DFT results

ordered Sn0.5Ge0.5Se2 [C2], -2% uniaxial strain along [100]
functional: PET-OMat-S (machine-learned potential)
lowest optical phonon at the zone centre (negative if imaginary): 41.94 cm⁻¹

Pd8Au2AlIn [P-1]
functional: SG4
formation energy: -0.38 eV per atom

V6CuPd [Pm-3]
functional: HSE06 hybrid DFT
theoretical band gap: 0.00 eV

BiNbO4 [I41/amd]
functional: HSE06 hybrid DFT
volume: 15.6 Å³ per atom
experiment: BiNbO4 (P-1): volume 13.55 Å³/atom (diffraction)

In2C3N6 [R32]
functional: PET-MAD-S 1.6 (machine-learned potential)
bulk modulus: 80 GPa

Tl2BaPtO4 [I-4m2]
functional: OFR2
volume: 17.2 Å³ per atom

TlAgS [P-6m2]
functional: MACE-MPA-0 (machine-learned potential)
formation energy: -0.21 eV per atom
experiment: TlAgS (phase not stated): formation enthalpy -73.3 kJ/mol (298 K, EMF)

TiSn2Te6 [P-31m]
functional: HSE06+D3(BJ)
formation energy: -0.31 eV per atom